Simulation summary

Mg7ZnO8 in P2/m was studied in RPBE, where its calculated VBM–CBM gap equals 3.74 eV.
LiSe2O2Cl in Imm2 was studied in HSE06@PBE, where its calculated VBM–CBM gap equals 1.69 eV.
InTe in P6$_3$/mmc was studied in rev-vdW-DF2, where its calculated VBM–CBM gap equals 0.17 eV. Measurements on InTe (P63/mmc) find a band gap of 2.1 eV (film, 1 layer, scanning tunnelling spectroscopy).
CuCdO$_2$ in R3m (uniaxial strain ε = -0.5% along [0001]) was studied in SCAN, where its calculated VBM–CBM gap equals 0.00 eV.
TiSrO$_3$ in Amm2 (uniaxial [001] strain of +3%, laterally clamped) was studied in GW (G0W0 from LDA), where its calculated VBM–CBM gap equals 3.99 eV. In the lab, unstrained TiSrO3 (perovskite) shows a band gap of 3.2 eV (approximate value).
WMoS2Se2 in Pm (+3% biaxial strain in the (001) plane, other dimensions held) was studied in HSE06@PBE, where its calculated VBM–CBM gap equals 0.78 eV. Experiment gives WMoS2Se2 (alloy, P63/mmc) an optical gap of 1.74 eV (nanostructure, UV-Vis absorbance).
Within GFN1-xTB (tight binding), Mo$_4$SSe$_6$Te in Pm (uniaxial strain ε = +3% along [010]) (remark: doubtful: it relaxed to a cell whose proportions differ from the given one's by over 8%) is found to have a calculated VBM–CBM gap of 0.78 eV.
ZrSrO$_3$ in Cmcm was studied in DFT-PBEsol, where its calculated VBM–CBM gap equals 3.55 eV.
Within HSE06@PBE, a nanosheet of GaS is found to have a calculated VBM–CBM gap of 3.23 eV.
Within GW (G0W0 from PBE), alpha-CsCl in Pm-3m is found to have a calculated VBM–CBM gap of 7.83 eV. Measurements on it find a band gap of 8.3 eV (CsCl type, mostly low-temperature values).
MoWO$_6$ in P4mm was studied in HSE06@PBE, where its calculated VBM–CBM gap equals 1.79 eV.
hexagonal GaInO$_3$ in P6$_3$/mmc (keeping the LuGaO$_3$ lattice) was studied in RPBE, where its calculated VBM–CBM gap equals 1.56 eV. Measurements on unstrained GaInO3 (β-Ga2O3 type, C2/m) find a band gap of 3.3 eV (approximate).
A nanosheet of MgI$_2$ was studied in PBE+D2, where its calculated VBM–CBM gap equals 3.65 eV.
ZnSnSSe in P-6m2 was studied in HSE06@PBE, where its calculated VBM–CBM gap equals 1.88 eV.
ZrSnO4 in Cmmm was studied in GW (G0W0 from PBE), where its calculated VBM–CBM gap equals 3.44 eV.
Within DFT-PBEsol, SnGe$_2$Si$_3$N$_8$ in Pm is found to have a calculated VBM–CBM gap of 2.34 eV.
Within DFT (LDA), a nanosheet of AuF$_2$ is found to have a calculated VBM–CBM gap of 0.00 eV.
Al2AsSb in P3m1 (-3% biaxial strain in the (0001) plane, other dimensions held) was studied in HSE06@PBE, where its calculated VBM–CBM gap equals 1.11 eV.
Within HSE03, TaScO$_4$ in C2/c is found to have a calculated VBM–CBM gap of 5.13 eV.
A nanosheet of AuI was studied in PBE0@PBE, where its calculated VBM–CBM gap equals 3.72 eV.
Within HSE06@PBE, LaSrKTeO$_6$ in F-43m is found to have a calculated VBM–CBM gap of 5.15 eV.
Within DFT-PBEsol, a nanosheet of Mo$_3$WSe$_{12}$ is found to have a calculated VBM–CBM gap of 0.00 eV.
MnFe2PdNi8 in P4mm (+1.5% uniaxial strain along [001]) was studied in DFT-PBEsol, where its calculated VBM–CBM gap equals 0.00 eV.
Within DFT (r2SCAN), MnBaF$_4$ in Cmc2$_1$ (without spin polarization) is found to have a calculated VBM–CBM gap of 0.00 eV.